Simulation summary

[hybrid DFT (HSE06)] CuIr7 (space group Fm-3m, no. 225): average volume per atom = 13.8 A^3/atom
[DFT (PBEsol)] CsLuCl2Br2 (space group R3m, no. 160), pressure: 1.5 GPa: average volume per atom = 30.7 A^3/atom
[DFT (PBEsol)] RhPdNi2Ge2 (space group P4mm, no. 99), under uniaxial strain of -0.75% in the [100] direction: average volume per atom = 13.0 A^3/atom
[DFT (PBEsol)] KNp2Te6 (space group Immm, no. 71), biaxial ε∥ = +3%, (001) plane: average volume per atom = 33.1 A^3/atom
[DFT (r2SCAN)] Hf2V7C6 (space group P1): average volume per atom = 11.1 A^3/atom
[rev-vdW-DF2] Hf2PtSe6 (space group R-3, no. 148): average volume per atom = 24.0 A^3/atom
[hybrid DFT (HSE06)] Hf3Ni2Si3Ge (space group Cm): average volume per atom = 15.2 A^3/atom
[PET-OMat-S+D3(BJ) (machine-learned potential)] C12H8O2S (space group C2/c, no. 15), pressure: 0.5 GPa: average volume per atom = 9.8 A^3/atom; vs experimental value: C12H8O2S (C2/c) at ambient pressure: volume 10.61 Å³/atom (173 K, diffraction)